Computed values

Formula & Space group & System & measured & Functional & Remark & Result \\
\hline
SnGeSSe & R3m & - & - & DFT-PBEsol & doubtful: it relaxed to a cell whose proportions differ from the given one's by over 8% & ΔH_f -0.34 eV/atom \\
PtNiSi2 & - & (010) film, about 12 Å thick (on the ordered crystal's own axes) & - & DFT-PBE & - & lattice constant a 3.478 Å; lattice parameter b 5.407 Å; mean nearest-neighbour (NN) spacing 2.336 Å; vertical distance between the top and bottom atoms 10.42 Å \\
RbAsF6 (rubidium hexafluoroarsenate) & R-3 & neutral fluorine monovacancy, 24 atoms per supercell & - & DFT-r2SCAN & - & net spin magnetisation per cell 1 Bohr magnetons; largest atomic spin magnetic moment 0.123 Bohr magnetons \\
epsilon-iron monosilicide & P213 & (0 0 1) surface, t_film = 8.8 Å & - & DFT-PBE & doubtful: it includes the strain energy of another functional's geometry & surface formation energy 2.21 J/m2 \\
Hf2Se3Te & P3m1 & I substituting for Se (site 2 of 3), 1 in 12 & - & PBE+D3(BJ) & - & substitution energy 0.33 eV \\
NbZrZn2 & Cmm2 & - & - & DFT-PBE & - & atomic volume 17.5 Å³ per atom \\
InGaPAs & P3m1 & (11-20) surface, 6.1 Å film & - & DFT-PBEsol & - & ionization potential (IP) 5.41 eV \\
TiNbAl6 & P4/mmm & - & - & TPSS & - & average DOS within approximately ±0.4 eV of the Fermi level 0.325 states/eV per atom \\
silver subfluoride (Ag2F) & - & (10-10) surface, t_film = 5.1 Å & - & DFT-PBE & - & average DOS within approximately ±0.2 eV of the Fermi level 0.211 states/eV per atom \\
SnGeSe4 & P2/m & arsenic-for-selenium substitution (next to 2 Ge and 1 Sn), 1-in-16 replacement & - & DFT (LDA) & - & average DOS within approximately ±0.4 eV of the Fermi level 0.332 states/eV per atom \\
ScBN2 & C2/m & (100) surface, 10.1 Å film & - & MACE-MPA-0 (machine-learned potential) & - & surface formation energy 1.46 J/m2 \\
rock-salt gallium nitride & Fm-3m & - & GaN (P63mc): volume = 11.52 Å³/atom (diffraction) & DFT-PBE & - & atomic volume 9.8 Å³ per atom \\
AuCuSb2 & P-3m1 & (10-10) surface, t_film = 14.8 Å & - & PBEsol+D3 & - & vacuum work function 4.31 eV \\
SnO2 & P3221 & (0001) surface, 6.3 Å film & SnO2 (rutile, P42/mnm): ionisation energy = 8.5 eV & MS2 & - & ionization potential (IP) 7.91 eV \\
SnGeSi4 & Imm2 & - & - & PET-MAD-S 1.6 (machine-learned potential) & - & lowest q = 0 optical phonon frequency ν_opt (minus sign if imaginary) 92.00 1/cm \\
GeSiO4 & C2221 & nitrogen-for-oxygen substitution (site 1 of 2), 12.5% N-doped & - & DFT-PBE & - & net spin magnetisation per cell 1 Bohr magnetons; largest atomic spin magnetic moment 0.562 Bohr magnetons \\
YScSi2O7 & C2 & nitrogen-for-oxygen substitution (site 4 of 4), 14.3% N-doped & - & DFT-PBE & - & theoretical widest gap in the density of states around E_F 2.623 eV; theoretical electronic gap between occupied and empty levels 1.323 eV \\
ZnInAlO4 & R3m & (11-20) surface, t_film = 6.6 Å & - & HSE03 & - & theoretical band gap 2.98 eV \\
Ti5Nb & P6/mmm & zirconium-for-titanium substitution (14-fold site), 1-in-30 replacement & - & DFT-r2SCAN & - & substitution energy 0.27 eV \\
Sn2CGe & P3m1 & (11-20) surface, 3.9 Å film & - & DFT-PBE & - & CBM depth below vacuum 4.10 eV \\
B1 niobium carbide & - & (0 0 1) surface, t_film = 11.2 Å & NbC (Fm-3m): work function = 3.8 eV & DFT-PBE & - & vacuum work function 3.71 eV \\
RbK2B2Ta3O12 & Amm2 & - & - & DFT-PBEsol & - & mean Rb–neighbor distance (17 nearest neighbors) 3.089 Å \\
CuSb2GaSe5 & P3m1 & sheet, 2L & - & PBE+D3(BJ) & - & cleavage energy 0.44 J/m2 \\
fcc nickel & - & (0 0 1) surface, t_film = 5.2 Å & work function = 5.22 eV ((001) face) & DFT-PBE & - & vacuum work function 4.99 eV \\
Ba2TiNbO6 & P4/mmm & neutral barium monovacancy, 30-atom cell, chemical potentials of the pure elements & - & vdW-DF2 & doubtful: it includes the strain energy of another functional's geometry & E_form 3.98 eV \\
SnPt3S2Se6 & P3m1 & neutral selenium monovacancy (site 5 of 6), 36-atom cell, chemical potentials of the pure elements & - & r2SCAN+D3(BJ) & - & E_form 2.14 eV \\
M'-type yttrium tantalate & - & (0 1 0) surface, t_film = 16.3 Å & - & HSE06@PBE & - & CBM depth below vacuum 2.80 eV \\
LaNiBN & P4/nmm & (001) surface, 22.4 Å film & - & DFT-PBEsol & - & vacuum work function 2.27 eV \\
CoCuSi2 & Pmn21 & - & - & DFT-PBEsol & - & lattice constant a 3.408 Å; lattice parameter b 5.114 Å; cell parameter along the c axis 5.562 Å; crystal density 6.120 g/cm³; mean nearest-neighbour (NN) spacing 2.271 Å; closest atom–atom distance 2.259 Å \\
GaAlS3 & C2/m & (0 0 1) surface, t_film = 6.9 Å & - & HSE06@PBE & - & theoretical band gap 2.85 eV \\
GeSi3C3Sn & P3m1 & antimony-for-silicon substitution (next to 3 C), 1-in-12 replacement & - & DFT-PBEsol & - & lattice constant a 3.406 Å; cell parameter along the c axis 11.45 Å; average bond length at the dopant site (3 nearest neighbors) 2.234 Å; atomic volume change ΔΩ/Ω_0 2.834 % \\
WMoGe2Si2 & C2/m & (1 1 0) surface, t_film = 6.0 Å & - & DFT-PBEsol & - & mean nearest-neighbour (NN) spacing 2.555 Å; slab thickness between the outermost nuclei 4.981 Å; closest atom–atom distance 2.512 Å \\